Calculated properties

formula, symmetry, observed, method, incompressibility [GPa]
tetragonal NiAgBi₄, #123, -, PBEsol, 72
cubic La₃Sn, #221, -, PBEsol, 49
monoclinic CsSnH₂Br, #8, -, HISS, 10
orthorhombic Y₂TiIn₂, #71, -, PBEsol, 70
rhombohedral LuCuO₂, #166, -, MACE-MPA-0 (machine-learned potential), 130
tetragonal MgAl₂Se₄, #121, -, PET-OMat-S+D3(BJ) (machine-learned potential), 41
orthorhombic ordered Ga₀.₈Al₀.₂Sb₀.₆As₀.₄, #44, -, MACE-MPA-0 (machine-learned potential), 52
tetragonal Ir₅CuAl₄, #123, -, PBEsol, 249
PbWF6, R-3, -, PBEsol, 6
Al2PAs, P21/m, -, r2SCAN, 75
tetragonal CaCd₂GeSi, #107, -, MACE-MPA-0 (machine-learned potential), 50
Ag2CdSnSe2S2, Pm, -, PET-OMAD-S (machine-learned potential), 52
Ag2LiRhH6, Fm-3m, -, LDA, 90
trigonal Ru₂CuAl₆, #164, -, PET-OMAD-S (machine-learned potential), 108
MgMoO4, Cmcm, -, PBEsol, 60
hexagonal Ta₄W₃, #191, -, PBEsol, 244
tetragonal SrAgGaN, #129, -, PBEsol, 80
monoclinic ordered Ba₀.₅Ca₀.₅AgAs₀.₇₅P₀.₂₅, #8, -, PET-MAD-S 1.6 (machine-learned potential), 55
cubic Co₂AlSi₃, #224, -, r2SCAN, 178
ScInN2, Pmn21, -, PET-MAD-S 1.6 (machine-learned potential), 136
MgZnSe2, P3m1, -, WC, 53
trigonal BaLaZnIn₃, #156, -, MACE-MPA-0 (machine-learned potential), 30
orthorhombic La₂AlSi₂, #71, -, PBEsol, 76
Cu2P, Fm-3m, -, HSE06, 118
tetragonal Lu₂MoO₆, #121, -, PET-MAD-S 1.6 (machine-learned potential), 134
trigonal MnTe₂, #164, MnTe2 (Pa-3): bulk modulus = 34.6 GPa (high-pressure neutron powder diffraction), rVV10, 36
tetragonal Sc₂NiIn, #123, -, HSE06, 87
orthorhombic ScNb₂Mo, #71, -, PET-MAD-S 1.6 (machine-learned potential), 127
monoclinic K₂SnHfTe₃Se, #6, -, SevenNet-l3i5 (machine-learned potential), 22
tetragonal TiNbRu₆, #123, -, PBEsol, 286
tetragonal RuIr, #123, -, PET-OMAD-S (machine-learned potential), 345
tetragonal Y₂ZnAlC, #123, -, PBEsol, 94